First-principles data

* triclinic Cu2CdGeTe4 (space group P1): MACE-MPA-0 (machine-learned potential) volume per atom 30.1 Å3/atom
* orthorhombic Ti7CoCu8 (space group Pmm2), uniaxial strain ε = +3% along [001]: EAM (force field) volume per atom 14.5 Å3/atom
* rhombohedral ZnAl4Sb4Te (space group R3m): PET-OMAD-S (machine-learned potential) volume per atom 28.9 Å3/atom
* hexagonal Co3Ni (space group P63/mmc), pressure: 8 GPa: MEAM (force field) volume per atom 10.6 Å3/atom
* tetragonal CrCo (space group P4/mmm): r²SCAN volume per atom 10.5 Å3/atom
* tetragonal Ca2Cu3AlSn4 (space group P-4m2): GGA-PBEsol volume per atom 21.1 Å3/atom
* monoclinic CoPt3GeSi3 (space group Pm), -2.4% biaxial strain parallel to (010): r²SCAN volume per atom 14.2 Å3/atom
* Ca4O3 (space group R-3m), at 4 GPa: PET-OMAD-S (machine-learned potential) volume per atom 15.8 Å3/atom
* orthorhombic RuNiCu (space group Imm2), pressure: 5 GPa: SCAN volume per atom 11.5 Å3/atom
* tetragonal HfMn2Ni9 (space group I4/mmm), I4/mmm ordered phase, 56% dissimilar pairs: GGA-PBEsol volume per atom 11.3 Å3/atom
* trigonal Sn3C2Si3 (space group P3m1): r²SCAN volume per atom 18.5 Å3/atom
* cubic Cr3Sn (space group Pm-3n): DFT-LDA volume per atom 12.9 Å3/atom
* Mg2Ga2S5 (space group P-3m1): PET-OMat-S+D3(BJ) (machine-learned potential) volume per atom 19.9 Å3/atom
* monoclinic C26H12Cl4GaTe14 (space group P21/m): rVV10 volume per atom 19.2 Å3/atom
* monoclinic PtRuGeSi (space group Pm): GGA-PBEsol volume per atom 14.6 Å3/atom
* orthorhombic TiPdGe (space group Pnma), pressure: 5 GPa: OFR2 volume per atom 14.8 Å3/atom [measured: TiPdGe (P-62m) at ambient pressure: volume 15.52 Å³/atom (293 K, diffraction)]